Within r2SCAN0, K2Mo3O10 (C2/c) is found to have a formation enthalpy of -2.13 eV atom⁻¹. As measured, AgY (Pm-3m) has a volume of 23.52 Å³/atom (diffraction). CsCl-type AgY was studied in PET-MAD (a learned potential that was trained on r2SCAN), at its own relaxed structure and not DFT's, where its average volume per atom equals 24.0 A^3/atom. Experimentally, LiInTe2 (I-42d) has a = 6.398, c = 12.46 Å (chalcopyrite). Within DFT-PBE, chalcopyrite LiInTe2 (I-42d) is found to have a lattice constant a of 6.525 Å and a c-axis lattice parameter of 12.806 Å. antifluorite Be2B was studied in revPBE, where its c33 equals 256 GPa, its c44 equals 132 GPa and its c66 equals 132 GPa. In the lab, CuCl (F-43m) shows a static permittivity of 7.9 (γ). Within HSE06+D3, zinc-blende CuCl (F-43m) is found to have a static dielectric constant ε0 of 5.7. Experimentally, Ga2HgS4 (I-4) has a smallest direct gap of 2.84 eV. Within vdW-DF3-opt2, defect chalcopyrite Ga2HgS4 is found to have a calculated minimum direct energy gap of 1.50 eV. Bi3TeO9B (P63) was studied in AM05, where its calculated minimum direct energy gap equals 2.95 eV. vacancy-ordered double perovskite SnCs2Br6 (Fm-3m) was studied in B3LYP, where its calculated minimum direct energy gap equals 2.86 eV. Measurements on Al2O3 (R-3c) find a band gap of 8.8 eV (α, 300 K). Within MS2, α-Al2O3 (R-3c) is found to have a calculated minimum direct energy gap of 6.74 eV. Within BEEF-vdW, BaZnF4 (Cmc21) is found to have a c33 of 71.0 GPa, a c44 of 13.8 GPa and a c66 of 25.0 GPa. In experiments on RbBH4 (Fm-3m), the bulk modulus is 14.5 GPa. Within DFT-PBE, cubic RbBH4 (F-43m) is found to have a B0 of 12 GPa. Within HSE06, corrected for spin-orbit coupling, C15 LaPt2 (Fd-3m) is found to have a formation enthalpy of -1.17 eV atom⁻¹. Within G₀W₀@r2SCAN, CsTa3O6(SeO3)2 (P-3m1) (on the r2SCAN structure) is found to have a calculated band gap of 4.75 eV. Experimentally, OsSe2 (Pa-3) has a volume of 17.52 Å³/atom (diffraction). OsSe2 (Pa-3) was studied in DFT-r2SCAN, where its average volume per atom equals 17.8 A^3/atom. Experiment gives WB4 (hexagonal hP10, P63/mmc) a bulk modulus of 262.5 GPa (single crystal, 295 K, single-crystal X-ray diffraction under pressure to 54 GPa). WB4 (P63/mmc) was studied in PET-MAD, Reuss's bound at 300 K, on a structure that the potential relaxed and DFT didn't, where its B0 equals 285 GPa. Experimentally, InCdCsTe3 (C2/c) has a band gap of 1.78 eV (monoclinic). Within r2SCAN0, InCdCsTe3 (C2/c) (r2SCAN+rVV10 optimized structure) is found to have a calculated band gap of 3.00 eV.